Relaxed structures from a DFT study of Ir on Zn's site in ZnSe (F-43m)

They can include metastable forms and reference structures, such as a clean host or a free molecule. Learned potentials proposed many of the starting structures, and made any amorphous part.

A periodic cell (IrSe64Zn63, charge -2, atomic moments summing to 0.8 μB), relaxed in r2SCAN:
128
Lattice="-11.333 0 11.333 0 11.333 11.333 -11.333 11.333 0" pbc="T T T"
Zn -5.647 2.828 2.818
Zn -5.661 8.489 2.828
Zn -11.302 14.116 2.908
Zn -8.423 11.235 3.018
Se -4.24 4.242 4.254
Se -7.08 7.074 4.259
Se -9.936 9.849 4.328
Se -12.782 12.736 4.301
Zn -5.657 5.662 5.669
Zn -8.497 8.474 5.707
Zn -11.339 11.329 5.681
Zn -14.172 14.162 5.698
Se -7.088 4.247 7.067
Se -9.93 7.069 7.093
Se -4.248 7.083 7.09
Se -12.773 9.906 7.102
Se -7.072 9.908 7.103
Se -15.605 12.75 7.102
Se -9.919 12.751 7.096
Se -12.759 15.598 7.107
Zn -5.704 2.836 8.526
Zn -8.497 5.662 8.503
Zn -11.349 8.488 8.505
Zn -5.658 8.498 8.536
Zn -14.193 11.328 8.511
Zn -8.499 11.334 8.503
Zn -2.842 11.329 8.491
Zn -11.336 14.175 8.507
Zn -14.168 17.021 8.546
Se -9.98 4.291 9.831
Se -12.768 7.074 9.925
Se -7.083 7.072 9.924
Se -15.615 9.918 9.93
Se -9.928 9.913 9.917
Se -4.236 9.907 9.932
Se -18.448 12.723 9.868
Se -7.082 12.749 9.925
Se -12.764 12.751 9.917
Se -15.61 15.595 9.93
Se -9.922 15.591 9.928
Se -12.755 18.447 9.939
Zn -9.342 2.096 10.714
Ir -11.092 0.494 11.338
Zn -11.341 5.631 11.338
Zn -14.188 8.498 11.326
Zn -8.511 8.479 11.332
Zn -11.349 11.333 11.331
Zn -5.644 11.331 11.336
Zn -17.072 11.352 11.34
Zn -14.204 14.168 11.334
Zn -8.501 14.173 11.334
Zn -11.345 17.032 11.342
Zn -17.058 16.964 11.424
Zn -14.094 19.919 11.433
Se -18.518 15.521 12.637
Se -9.925 7.067 12.749
Se -12.77 9.916 12.746
Se -7.092 9.911 12.745
Se -9.928 12.749 12.748
Se -15.625 12.759 12.744
Se -12.769 15.585 12.745
Se -7.08 15.589 12.749
Se -15.578 18.441 12.747
Se -12.631 21.401 12.668
Se -12.718 4.188 12.763
Se -15.57 7.059 12.761
Se -18.42 9.894 12.777
Se -4.232 12.745 12.75
Se -9.925 18.439 12.754
Se -21.019 12.787 13.109
Zn -14.128 5.622 14.147
Zn -14.207 11.35 14.148
Zn -17.113 14.248 14.089
Zn -19.78 16.924 14.101
Zn -11.386 19.919 14.108
Zn -14.107 22.626 14.128
Zn -11.339 8.489 14.152
Zn -8.506 11.325 14.163
Zn -11.357 14.174 14.163
Zn -14.195 17.015 14.169
Zn -8.513 17.023 14.152
Zn -17.004 19.824 14.173
Se -15.625 15.592 15.547
Se -12.744 7.066 15.58
Se -15.583 9.909 15.588
Se -9.934 9.911 15.574
Se -12.773 12.746 15.571
Se -7.084 12.751 15.567
Se -21.244 15.622 15.628
Se -9.927 15.592 15.567
Se -18.433 18.399 15.561
Se -12.763 18.444 15.553
Se -15.582 21.257 15.571
Se -18.352 12.765 15.655
Zn -14.155 8.493 16.996
Zn -8.511 8.473 16.977
Zn -16.975 11.343 17.03
Zn -11.35 11.338 17.006
Zn -5.661 11.334 16.985
Zn -19.828 14.174 16.998
Zn -14.219 14.18 16.957
Zn -8.519 14.162 16.989
Zn -22.649 17.022 17.034
Zn -17.015 17.003 16.985
Zn -11.353 17.038 16.961
Zn -14.18 19.833 16.987
Se -12.807 15.627 18.331
Se -12.752 9.898 18.411
Se -15.582 12.765 18.419
Se -9.921 12.75 18.392
Se -18.419 15.595 18.435
Se -15.599 18.421 18.41
Se -18.409 21.218 18.364
Se -21.253 18.446 18.451
Zn -16.993 14.176 19.835
Zn -11.416 14.208 19.751
Zn -19.831 17.02 19.841
Zn -14.184 17.002 19.82
Zn -17.015 19.833 19.827
Zn -19.838 22.595 19.801
Zn -22.631 19.907 19.914
Se -12.755 12.743 21.137
Se -15.57 15.576 21.257
Se -18.425 18.432 21.265
Se -21.292 21.365 21.305
Zn -14.104 14.105 22.622
Zn -19.892 19.903 22.634
Zn -16.995 17.004 22.652

A periodic cell (IrSe64Zn63, atomic moments summing to 2.4 μB), relaxed in r2SCAN:
128
Lattice="-11.333 0 11.333 0 11.333 11.333 -11.333 11.333 0" pbc="T T T"
Zn -2.836 2.837 0.001
Zn -5.665 5.666 0.001
Zn -8.492 8.492 0.003
Zn -2.839 0.003 2.839
Zn -5.666 2.834 2.833
Zn -0.002 2.837 2.837
Zn -8.5 5.667 2.833
Zn -2.833 5.667 2.833
Zn -11.33 8.492 2.841
Zn -5.666 8.501 2.833
Zn -8.495 11.332 2.838
Se -4.25 4.248 4.25
Se -12.749 12.747 4.25
Se -7.083 7.081 4.25
Se -9.916 9.914 4.25
Zn -5.667 0.002 5.666
Zn -8.5 2.834 5.667
Zn -2.833 2.834 5.666
Zn -11.333 5.666 5.668
Zn -5.667 5.667 5.666
Zn -0.001 5.666 5.665
Zn -14.166 8.5 5.669
Zn -8.5 8.501 5.667
Zn -2.833 8.501 5.666
Zn -11.333 11.334 5.666
Zn -5.666 11.335 5.667
Zn -8.499 14.167 5.667
Se -7.083 4.248 7.084
Se -9.916 7.081 7.084
Se -4.25 7.081 7.083
Se -12.75 9.915 7.084
Se -7.083 9.915 7.084
Se -15.583 12.748 7.083
Se -9.916 12.748 7.083
Se -12.75 15.581 7.083
Zn -8.494 0.003 8.494
Zn -11.332 2.837 8.497
Zn -5.667 2.834 8.5
Zn -14.166 5.668 8.5
Zn -8.501 5.667 8.5
Zn -2.834 5.668 8.499
Zn -16.997 8.5 8.5
Zn -11.333 8.501 8.5
Zn -5.667 8.501 8.5
Zn -0.003 8.493 8.492
Zn -14.166 11.334 8.5
Zn -8.5 11.334 8.5
Zn -2.838 11.332 8.495
Zn -11.333 14.167 8.499
Zn -5.667 14.167 8.499
Zn -8.499 16.998 8.499
Se -9.917 4.247 9.917
Se -12.749 7.081 9.917
Se -7.083 7.081 9.917
Se -15.582 9.915 9.917
Se -9.916 9.915 9.917
Se -4.25 9.914 9.917
Se -18.416 12.747 9.917
Se -12.749 12.748 9.917
Se -7.083 12.748 9.917
Se -15.583 15.581 9.917
Se -9.916 15.581 9.917
Se -12.749 18.414 9.917
Zn -8.497 2.837 11.331
Zn -11.333 5.667 11.333
Zn -5.668 5.666 11.332
Zn -14.166 8.501 11.333
Zn -8.5 8.501 11.333
Zn -2.841 8.493 11.33
Zn -17 11.334 11.333
Zn -11.333 11.334 11.333
Zn -5.667 11.334 11.333
Zn -14.167 14.167 11.333
Zn -8.5 14.167 11.333
Zn -11.333 17.001 11.333
Ir -11.332 22.653 11.334
Se -12.749 4.247 12.749
Se -15.582 7.081 12.75
Se -9.916 7.081 12.75
Se -18.416 9.914 12.75
Se -12.749 9.915 12.75
Se -7.083 9.915 12.75
Se -15.583 12.748 12.75
Se -9.916 12.748 12.75
Se -4.249 12.747 12.75
Se -21.238 12.757 12.761
Se -18.415 15.582 12.752
Se -12.75 15.581 12.75
Se -7.083 15.581 12.75
Se -15.587 18.41 12.753
Se -9.916 18.414 12.75
Se -12.765 21.229 12.766
Zn -8.5 5.669 14.166
Zn -11.333 8.501 14.166
Zn -5.669 8.5 14.166
Zn -14.166 11.334 14.166
Zn -8.5 11.334 14.166
Zn -16.999 14.167 14.167
Zn -11.333 14.167 14.166
Zn -14.167 16.998 14.167
Se -12.749 7.081 15.583
Se -15.583 9.915 15.583
Se -9.916 9.915 15.583
Se -12.749 12.748 15.583
Se -7.083 12.748 15.583
Se -18.414 12.751 15.585
Se -21.247 15.582 15.584
Se -15.583 15.58 15.584
Se -9.916 15.581 15.584
Se -18.416 18.413 15.583
Se -12.753 18.409 15.588
Se -15.586 21.244 15.586
Zn -8.5 8.5 16.997
Zn -11.333 11.334 17
Zn -14.167 14.167 16.999
Zn -17 17 17
Se -12.749 9.914 18.417
Se -9.916 12.747 18.417
Se -15.584 12.751 18.415
Se -18.415 15.58 18.416
Se -12.752 15.582 18.416
Se -21.246 18.409 18.412
Se -15.583 18.413 18.416
Se -18.413 21.244 18.413
Se -12.759 12.755 21.24
Se -15.584 15.582 21.247
Se -18.411 18.409 21.247
Se -21.233 21.229 21.234

A periodic cell (IrSe64Zn63, charge +2, atomic moments summing to 0.8 μB), relaxed in r2SCAN:
128
Lattice="-11.333 0 11.333 0 11.333 11.333 -11.333 11.333 0" pbc="T T T"
Zn -2.881 2.862 0.038
Zn -5.67 5.672 0.012
Zn -8.466 8.492 0.058
Zn -5.686 2.855 2.843
Zn -8.492 5.666 2.841
Zn -2.837 5.661 2.836
Zn -5.643 8.474 2.849
Zn -2.877 0.083 2.875
Zn -0.043 2.86 2.879
Zn -11.276 8.49 2.871
Zn -8.412 11.262 2.924
Se -4.248 4.245 4.249
Se -7.08 7.076 4.253
Se -9.908 9.914 4.284
Se -12.741 12.746 4.275
Zn -8.489 2.856 5.646
Zn -2.85 8.475 5.642
Zn -5.667 0.028 5.666
Zn -2.845 2.855 5.686
Zn -11.322 5.672 5.663
Zn -5.666 5.663 5.667
Zn -0.014 5.672 5.668
Zn -14.16 8.51 5.681
Zn -8.484 8.473 5.692
Zn -11.327 11.331 5.71
Zn -5.668 11.313 5.665
Zn -8.5 14.166 5.687
Se -7.084 4.245 7.085
Se -9.92 7.074 7.095
Se -4.252 7.077 7.081
Se -12.75 9.912 7.095
Se -7.089 9.913 7.089
Se -15.577 12.748 7.09
Se -9.913 12.755 7.094
Se -12.746 15.585 7.091
Zn -11.295 2.865 8.45
Zn -2.925 11.273 8.407
Zn -8.459 0.084 8.455
Zn -5.648 2.854 8.489
Zn -14.165 5.685 8.501
Zn -8.497 5.662 8.495
Zn -2.842 5.666 8.491
Zn -16.986 8.511 8.506
Zn -11.329 8.503 8.509
Zn -5.69 8.476 8.484
Zn -0.062 8.493 8.461
Zn -14.158 11.339 8.509
Zn -8.507 11.33 8.505
Zn -11.336 14.168 8.509
Zn -5.69 14.168 8.498
Zn -8.509 17.003 8.508
Se -9.93 4.231 9.928
Se -12.75 7.081 9.916
Se -7.095 7.075 9.919
Se -15.573 9.912 9.917
Se -9.919 9.916 9.918
Se -4.28 9.919 9.906
Se -18.393 12.745 9.925
Se -12.748 12.752 9.919
Se -7.095 12.755 9.913
Se -15.575 15.585 9.92
Se -9.916 15.587 9.916
Se -12.744 18.421 9.921
Ir -11.335 0.067 11.331
Zn -8.457 2.859 11.291
Zn -11.334 5.691 11.332
Zn -5.665 5.672 11.319
Zn -14.157 8.503 11.337
Zn -8.511 8.503 11.327
Zn -2.869 8.494 11.271
Zn -16.957 11.331 11.339
Zn -11.334 11.336 11.332
Zn -5.711 11.333 11.326
Zn -14.158 14.168 11.33
Zn -8.51 14.168 11.335
Zn -11.333 16.984 11.333
Se -12.737 4.231 12.736
Se -15.571 7.074 12.746
Se -9.918 7.082 12.748
Se -12.749 9.916 12.747
Se -7.095 9.913 12.748
Se -4.274 12.747 12.739
Se -9.919 12.752 12.747
Se -12.751 15.587 12.75
Se -7.091 15.586 12.746
Se -15.571 18.438 12.748
Se -9.921 18.421 12.746
Se -12.699 21.317 12.706
Se -18.385 9.914 12.759
Se -21.221 12.66 12.781
Se -15.573 12.755 12.753
Se -18.42 15.576 12.76
Zn -8.504 5.685 14.163
Zn -11.339 8.503 14.155
Zn -5.683 8.511 14.158
Zn -14.162 11.33 14.159
Zn -8.51 11.34 14.156
Zn -16.98 14.166 14.166
Zn -11.331 14.168 14.156
Zn -14.159 17.002 14.157
Se -12.747 7.075 15.571
Se -15.578 9.912 15.577
Se -9.918 9.913 15.57
Se -7.09 12.748 15.576
Se -18.4 12.766 15.599
Se -12.754 12.755 15.57
Se -21.239 15.576 15.58
Se -15.581 15.599 15.578
Se -9.921 15.586 15.575
Se -18.417 18.422 15.582
Se -12.752 18.436 15.572
Se -15.574 21.251 15.573
Zn -8.508 8.511 16.983
Zn -11.34 11.333 16.955
Zn -14.168 14.168 16.976
Zn -17.001 17.008 16.998
Se -12.76 9.919 18.384
Se -9.926 12.748 18.391
Se -15.604 12.77 18.395
Se -18.422 15.599 18.419
Se -12.764 15.579 18.415
Se -21.25 18.437 18.427
Se -15.585 18.422 18.415
Se -18.427 21.251 18.425
Se -12.781 12.673 21.215
Se -15.583 15.578 21.236
Se -18.429 18.436 21.249
Se -21.296 21.318 21.298

A periodic cell (IrSe27Zn26, charge -1, atomic moments summing to 1.6 μB), relaxed in r2SCAN with forces of up to 0.19 eV/Å left:
54
Lattice="-8.4998 0 8.4998 0 8.4998 8.4998 -8.4998 8.4998 0" pbc="T T T"
Zn -11.278 8.491 2.79
Zn -2.787 5.636 2.864
Zn -5.521 8.377 3.009
Zn -8.511 11.377 2.997
Se -4.239 4.221 4.262
Se -7.074 7.019 4.311
Se -9.935 9.894 4.314
Zn -5.64 5.618 5.715
Zn -8.487 8.485 5.7
Zn -2.778 8.498 5.738
Zn -11.345 11.338 5.719
Zn -8.467 14.223 5.767
Se -12.761 9.837 7.048
Se -7.13 4.212 7.053
Se -9.909 7.05 7.112
Se -4.236 7.056 7.102
Se -7.068 9.905 7.102
Se -9.916 12.75 7.111
Zn -6.364 2.112 8.011
Zn -8.49 5.629 8.531
Zn -14.167 5.69 8.481
Zn -11.341 8.491 8.52
Zn -5.657 8.473 8.508
Zn -8.505 11.333 8.508
Zn -11.351 14.146 8.608
Ir -16.684 8.87 8.712
Se -12.838 12.666 9.791
Se -9.854 15.667 9.805
Se -7.076 7.054 9.931
Se -9.926 9.906 9.924
Se -4.241 9.91 9.916
Se -7.071 12.752 9.911
Se -9.884 4.197 9.96
Se -12.714 7.035 9.953
Se -15.341 10.033 10.357
Zn -8.501 8.494 11.333
Zn -5.67 11.329 11.33
Zn -11.42 11.4 11.254
Zn -14.098 14.078 11.269
Zn -8.513 14.241 11.262
Se -7.081 9.903 12.745
Se -9.947 12.786 12.658
Se -12.712 15.54 12.679
Se -9.895 7.064 12.777
Se -12.662 9.924 12.826
Se -15.548 12.807 12.842
Zn -8.584 11.374 14.089
Zn -11.319 14.168 14.148
Zn -14.135 16.913 14.096
Zn -14.138 11.333 14.186
Se -9.842 9.905 15.591
Se -12.713 12.749 15.601
Se -15.564 15.665 15.641
Zn -11.287 11.299 16.985

A periodic cell (IrSe27Zn26, charge +3), relaxed in HSE06 with forces of up to 0.12 eV/Å left:
54
Lattice="-8.4998 0 8.4998 0 8.4998 8.4998 -8.4998 8.4998 0" pbc="T T T"
Zn -2.915 2.904 0.114
Zn -5.598 5.592 0.09
Zn -5.673 2.853 2.831
Zn -2.858 5.665 2.841
Zn -2.927 0.112 2.906
Zn -0.126 2.901 2.893
Zn -8.415 5.593 2.901
Zn -5.608 8.404 2.892
Se -4.259 4.242 4.243
Se -7.101 7.086 4.259
Se -9.918 9.898 4.269
Zn -5.593 0.111 5.575
Zn -8.391 2.903 5.588
Zn -0.106 5.591 5.58
Zn -5.663 5.665 5.64
Zn -2.908 8.402 5.595
Zn -2.847 2.851 5.652
Zn -11.316 5.674 5.684
Zn -8.508 8.495 5.696
Zn -5.696 11.3 5.679
Se -7.098 4.273 7.08
Se -9.924 7.076 7.076
Se -4.282 7.086 7.083
Se -12.728 9.899 7.082
Se -7.098 9.905 7.08
Se -9.914 12.726 7.086
Zn -5.606 2.901 8.371
Zn -2.922 5.592 8.389
Zn -8.51 5.705 8.491
Zn -11.302 8.495 8.493
Zn -5.718 8.495 8.489
Zn -8.509 11.297 8.491
Ir -8.502 16.917 8.498
Se -15.676 9.841 9.818
Se -9.92 4.273 9.904
Se -12.737 7.086 9.901
Se -7.094 7.076 9.907
Se -9.92 9.905 9.903
Se -4.29 9.899 9.903
Se -12.762 12.728 9.927
Se -7.104 12.728 9.898
Se -9.902 15.617 9.876
Zn -5.702 5.675 11.298
Zn -8.511 8.495 11.285
Zn -11.321 11.3 11.305
Se -9.917 7.086 12.724
Se -12.757 9.929 12.743
Se -7.099 9.899 12.714
Se -15.572 12.727 12.738
Se -9.944 12.728 12.746
Se -12.758 15.545 12.742
Se -12.754 12.728 15.556
Se -15.618 15.617 15.604
Se -9.832 9.832 15.676

A periodic cell (IrSe27Zn26, charge +2, net moment 1 μB), relaxed in HSE06:
54
Lattice="-8.4998 0 8.4998 0 8.4998 8.4998 -8.4998 8.4998 0" pbc="T T T"
Zn -5.641 5.649 0.058
Zn -2.835 5.621 2.82
Zn -2.886 0.092 2.869
Zn -0.058 2.85 2.871
Zn -8.444 5.647 2.863
Zn -5.59 8.4 2.913
Se -4.257 4.229 4.244
Se -7.087 7.065 4.279
Se -9.912 9.901 4.272
Zn -5.633 0.092 5.613
Zn -0.077 5.65 5.622
Zn -2.927 8.409 5.572
Zn -2.84 2.846 5.662
Zn -5.68 5.621 5.666
Zn -11.328 5.677 5.674
Zn -8.503 8.489 5.692
Zn -5.694 11.32 5.676
Se -7.11 4.214 7.091
Se -9.919 7.067 7.082
Se -4.291 7.07 7.071
Se -12.73 9.901 7.089
Se -7.097 9.911 7.081
Se -9.914 12.743 7.085
Zn -5.633 2.848 8.443
Zn -2.876 5.651 8.423
Ir -8.509 0.056 8.492
Zn -8.51 5.669 8.491
Zn -11.31 8.489 8.498
Zn -5.708 8.491 8.487
Zn -8.508 11.319 8.493
Zn -2.889 11.351 8.533
Se -9.909 4.214 9.891
Se -12.723 7.066 9.914
Se -7.098 7.068 9.902
Se -15.566 9.79 9.937
Se -9.92 9.911 9.903
Se -4.285 9.903 9.896
Se -12.751 12.749 9.916
Se -7.1 12.744 9.902
Se -9.864 15.653 9.855
Zn -5.692 5.677 11.308
Zn -8.514 8.492 11.292
Zn -11.325 11.319 11.306
Zn -5.676 11.347 11.324
Se -9.929 7.07 12.708
Se -12.761 9.942 12.74
Se -7.104 9.904 12.714
Se -15.582 12.75 12.75
Se -9.939 12.752 12.731
Se -12.759 15.574 12.742
Zn -8.467 11.354 14.107
Se -9.952 9.804 15.545
Se -12.769 12.751 15.564
Se -15.647 15.653 15.635

A periodic cell (IrSe27Zn26, charge +1, net moment 2 μB), relaxed in HSE06:
54
Lattice="-8.4998 0 8.4998 0 8.4998 8.4998 -8.4998 8.4998 0" pbc="T T T"
Zn -5.65 5.633 0.057
Zn -2.815 0.033 2.819
Zn -5.648 2.81 2.846
Zn -2.848 5.673 2.839
Zn -0.031 2.885 2.857
Zn -8.436 5.628 2.861
Zn -5.653 8.499 2.853
Se -9.901 9.906 4.245
Se -4.249 4.237 4.251
Se -7.075 7.085 4.254
Zn -8.472 2.881 5.646
Zn -0.066 5.628 5.638
Zn -5.686 0.032 5.679
Zn -2.853 2.81 5.653
Zn -11.327 5.691 5.674
Zn -5.653 5.673 5.66
Zn -8.493 8.5 5.674
Zn -5.671 11.332 5.673
Se -7.083 4.27 7.084
Se -9.916 7.091 7.085
Se -4.244 7.088 7.078
Se -12.763 9.903 7.1
Se -7.078 9.91 7.081
Se -9.925 12.702 7.075
Zn -2.849 5.636 8.44
Zn -11.344 2.875 8.522
Zn -5.653 2.878 8.475
Zn -8.5 5.692 8.5
Ir -16.991 8.504 8.506
Zn -11.33 8.5 8.507
Zn -5.67 8.501 8.493
Zn -8.5 11.311 8.499
Se -9.916 4.27 9.916
Se -12.756 7.087 9.922
Se -7.082 7.091 9.915
Se -15.59 9.928 9.926
Se -9.92 9.91 9.919
Se -4.236 9.904 9.9
Se -7.074 12.703 9.925
Se -12.742 12.763 9.926
Se -9.84 15.544 9.857
Zn -5.672 5.692 11.325
Zn -8.507 8.501 11.325
Zn -11.328 11.332 11.327
Se -9.924 7.085 12.746
Se -9.928 12.762 12.745
Se -12.747 9.933 12.752
Se -7.097 9.906 12.755
Se -15.569 12.763 12.757
Se -12.748 15.602 12.75
Zn -11.342 8.5 14.151
Se -9.902 9.923 15.583
Se -12.754 12.762 15.574
Se -15.657 15.541 15.642

A periodic cell (IrSe27Zn26, net moment 3 μB), relaxed in HSE06:
54
Lattice="-8.4998 0 8.4998 0 8.4998 8.4998 -8.4998 8.4998 0" pbc="T T T"
Zn -5.657 5.664 0.006
Zn -2.837 0.011 2.837
Zn -5.666 2.839 2.833
Zn -8.494 5.664 2.842
Se -4.249 4.249 4.251
Se -7.082 7.083 4.252
Se -9.915 9.915 4.25
Zn -5.663 0.011 5.662
Zn -8.498 2.84 5.667
Zn -2.834 2.839 5.666
Zn -11.331 5.673 5.669
Zn -5.667 5.673 5.666
Zn -0.006 5.665 5.658
Zn -8.5 8.507 5.666
Se -7.082 4.249 7.084
Se -9.915 7.083 7.085
Se -4.25 7.083 7.084
Se -12.749 9.915 7.084
Se -7.083 9.915 7.084
Se -9.915 12.748 7.084
Zn -11.333 2.84 8.502
Zn -5.666 2.84 8.496
Zn -8.5 5.672 8.499
Zn -2.841 5.666 8.493
Zn -11.333 8.506 8.499
Zn -5.667 8.507 8.5
Zn -8.5 11.339 8.499
Ir -8.497 16.983 8.502
Se -9.915 4.249 9.917
Se -12.747 7.083 9.917
Se -7.083 7.083 9.916
Se -15.573 9.921 9.927
Se -9.915 9.915 9.917
Se -4.249 9.915 9.917
Se -12.751 12.746 9.919
Se -7.082 12.748 9.917
Se -9.929 15.562 9.932
Zn -8.503 2.841 11.333
Zn -11.333 5.673 11.333
Zn -5.669 5.673 11.33
Zn -14.161 8.504 11.338
Zn -8.5 8.507 11.333
Zn -11.333 11.338 11.333
Se -9.915 7.083 12.75
Se -15.579 12.746 12.748
Se -12.748 9.921 12.751
Se -7.083 9.915 12.751
Se -9.919 12.746 12.753
Se -12.749 15.58 12.75
Zn -11.337 8.505 14.162
Zn -14.167 11.338 14.167
Se -9.923 9.92 15.577
Se -12.746 12.746 15.581
Se -15.567 15.562 15.57

A periodic cell (IrSe27Zn26, charge -1, net moment 2 μB), relaxed in HSE06:
54
Lattice="-8.4998 0 8.4998 0 8.4998 8.4998 -8.4998 8.4998 0" pbc="T T T"
Zn -2.806 5.612 2.809
Zn -5.601 8.437 2.899
Se -4.248 4.224 4.252
Se -7.078 7.041 4.273
Se -9.913 9.902 4.255
Zn -2.898 8.44 5.601
Zn -5.69 5.612 5.694
Zn -8.493 8.493 5.663
Zn -11.322 11.328 5.679
Se -7.096 4.176 7.101
Se -4.267 7.043 7.083
Se -9.909 7.064 7.09
Se -12.746 9.902 7.087
Se -7.082 9.913 7.085
Se -9.913 12.761 7.086
Ir -8.504 0.365 8.496
Zn -8.499 5.631 8.5
Zn -11.337 8.493 8.505
Zn -5.662 8.494 8.494
Zn -8.499 11.352 8.5
Zn -11.275 14.23 8.539
Zn -14.158 11.295 8.554
Se -9.837 15.69 9.841
Se -9.898 4.176 9.903
Se -12.727 7.041 9.921
Se -7.088 7.066 9.911
Se -9.915 9.913 9.916
Se -4.25 9.903 9.915
Se -12.728 12.774 9.91
Se -7.084 12.762 9.916
Se -15.448 9.881 10.055
Zn -8.505 8.494 11.337
Zn -16.947 11.296 11.344
Zn -5.677 11.329 11.321
Zn -11.334 11.352 11.333
Zn -14.158 14.167 11.341
Zn -8.538 14.23 11.278
Zn -11.298 16.97 11.299
Se -9.917 7.043 12.731
Se -12.75 9.933 12.749
Se -7.083 9.903 12.747
Se -9.912 12.775 12.727
Se -12.749 15.596 12.75
Se -15.587 12.774 12.772
Zn -8.549 11.302 14.152
Zn -14.166 11.352 14.165
Zn -16.96 14.23 14.223
Zn -11.342 14.167 14.157
Zn -14.201 16.97 14.201
Se -10.056 9.897 15.439
Se -12.772 12.775 15.589
Se -15.659 15.69 15.662
Zn -11.345 11.301 16.948
Zn -14.222 14.23 16.961

A periodic cell (IrSe27Zn26, charge -2, net moment 1 μB), relaxed in HSE06:
54
Lattice="-8.4998 0 8.4998 0 8.4998 8.4998 -8.4998 8.4998 0" pbc="T T T"
Zn -5.655 2.825 2.831
Zn -11.252 8.449 2.816
Zn -8.44 11.271 2.948
Zn -5.569 8.372 3.031
Se -4.222 4.226 4.267
Se -7.082 6.998 4.345
Se -9.931 9.893 4.33
Zn -5.612 5.637 5.736
Zn -8.49 8.477 5.711
Zn -2.796 8.482 5.698
Zn -11.329 11.343 5.742
Se -7.128 4.265 7.037
Se -12.771 9.867 7.05
Se -9.931 7.058 7.129
Se -4.196 7.054 7.13
Se -7.064 9.905 7.116
Se -9.909 12.78 7.133
Zn -6.487 2.078 7.908
Ir -8.234 0.492 8.548
Zn -8.495 5.629 8.531
Zn -11.382 8.505 8.526
Zn -5.637 8.475 8.517
Zn -8.503 11.344 8.519
Zn -11.284 14.203 8.705
Se -12.834 12.679 9.767
Se -9.771 15.74 9.838
Se -7.072 7.057 9.936
Se -9.933 9.911 9.928
Se -4.215 9.898 9.933
Se -7.073 12.758 9.933
Se -9.858 4.155 9.954
Se -12.724 7.028 9.965
Se -15.325 9.934 10.311
Zn -11.269 5.612 11.33
Zn -8.501 8.499 11.338
Zn -11.44 11.407 11.254
Zn -14.095 14.063 11.272
Zn -8.541 14.255 11.281
Se -7.07 9.906 12.748
Se -9.959 12.782 12.665
Se -12.728 15.533 12.7
Se -9.888 7.044 12.764
Se -12.676 9.921 12.816
Se -15.557 12.789 12.826
Zn -8.578 11.377 14.094
Zn -14.149 16.905 14.132
Zn -14.134 11.337 14.184
Zn -11.33 14.154 14.163
Zn -16.933 14.233 14.276
Se -9.878 9.892 15.506
Se -12.723 12.745 15.625
Se -15.602 15.704 15.672
Zn -11.26 11.263 16.961
Zn -14.199 14.217 16.973

A periodic cell (IrSe27Zn26, charge -3), relaxed in HSE06:
54
Lattice="-8.4998 0 8.4998 0 8.4998 8.4998 -8.4998 8.4998 0" pbc="T T T"
Zn -2.698 0.018 2.697
Zn -5.715 2.905 2.841
Zn -0.024 2.92 2.941
Zn -5.674 8.536 2.908
Se -4.259 4.298 4.257
Se -7.103 7.065 4.266
Se -9.957 9.955 4.3
Zn -2.846 2.906 5.711
Zn -5.721 5.672 5.718
Zn -8.497 8.516 5.66
Zn -2.913 8.54 5.674
Zn -8.077 2.065 6.281
Se -12.707 9.842 6.996
Se -7.069 4.245 7.097
Se -9.905 7.071 7.085
Se -4.268 7.066 7.102
Se -7.078 9.953 7.076
Se -9.904 12.826 7.09
Zn -6.275 2.052 8.085
Ir -8.221 0.447 8.219
Zn -8.48 5.623 8.481
Zn -11.318 8.518 8.501
Zn -5.664 8.517 8.495
Zn -8.502 11.388 8.498
Zn -2.944 11.417 8.518
Zn -11.281 14.262 8.65
Se -9.711 15.808 9.71
Se -12.763 12.684 9.762
Se -9.943 4.271 9.941
Se -12.772 7.129 9.925
Se -7.085 7.075 9.908
Se -9.916 9.951 9.916
Se -7.093 12.827 9.902
Se -4.3 9.954 9.957
Se -15.642 9.942 10.227
Zn -14.065 14.096 11.208
Zn -11.333 5.731 11.331
Zn -8.503 8.521 11.321
Zn -11.327 11.542 11.332
Zn -8.659 14.258 11.282
Se -12.59 15.506 12.593
Se -6.992 9.842 12.71
Se -12.736 9.991 12.733
Se -9.928 7.131 12.772
Se -9.755 12.675 12.774
Se -15.554 12.854 12.763
Zn -14.017 16.845 14.017
Zn -14.148 11.392 14.142
Zn -11.209 14.089 14.064
Zn -8.438 5.776 14.212
Se -15.527 15.694 15.525
Se -10.223 9.946 15.637
Se -12.767 12.85 15.552
Zn -14.216 14.275 16.933

A periodic cell (IrSe27Zn26, charge +1), relaxed in HSE06:
54
Lattice="-8.4998 0 8.4998 0 8.4998 8.4998 -8.4998 8.4998 0" pbc="T T T"
Zn -5.688 5.726 0.041
Zn -2.833 0.077 2.834
Zn -2.8 5.565 2.803
Zn -8.46 5.726 2.816
Zn -8.467 11.31 2.872
Zn -5.528 8.373 2.975
Se -4.247 4.214 4.253
Se -7.063 7.042 4.311
Se -9.893 9.907 4.278
Zn -2.967 8.383 5.53
Zn -5.668 0.077 5.665
Zn -5.694 5.566 5.702
Zn -11.334 5.693 5.667
Zn -0.042 5.725 5.684
Zn -8.488 8.489 5.696
Zn -11.322 11.34 5.679
Zn -5.686 11.355 5.685
Se -7.115 4.147 7.117
Se -4.301 7.048 7.066
Se -9.904 7.061 7.097
Se -12.724 9.907 7.107
Se -7.085 9.923 7.089
Se -9.907 12.763 7.091
Ir -8.497 0.303 8.501
Zn -8.499 5.636 8.5
Zn -2.812 5.725 8.457
Zn -11.306 8.488 8.511
Zn -5.692 8.491 8.49
Zn -14.134 11.305 8.535
Zn -8.498 11.343 8.502
Zn -2.871 11.312 8.461
Se -9.798 15.746 9.801
Se -9.882 4.147 9.885
Se -12.692 7.043 9.937
Se -7.094 7.064 9.904
Se -9.912 9.923 9.913
Se -4.272 9.911 9.895
Se -12.724 12.79 9.913
Se -7.089 12.765 9.912
Se -15.44 9.751 10.067
Zn -5.668 5.692 11.33
Zn -8.51 8.492 11.305
Zn -5.674 11.343 11.322
Zn -11.316 11.355 11.312
Se -9.934 7.047 12.694
Se -7.104 9.911 12.723
Se -12.75 9.973 12.749
Se -9.919 12.794 12.72
Se -12.75 15.617 12.75
Se -15.583 12.791 12.777
Zn -8.535 11.317 14.122
Se -10.057 9.769 15.435
Se -12.779 12.793 15.583
Se -15.7 15.746 15.7
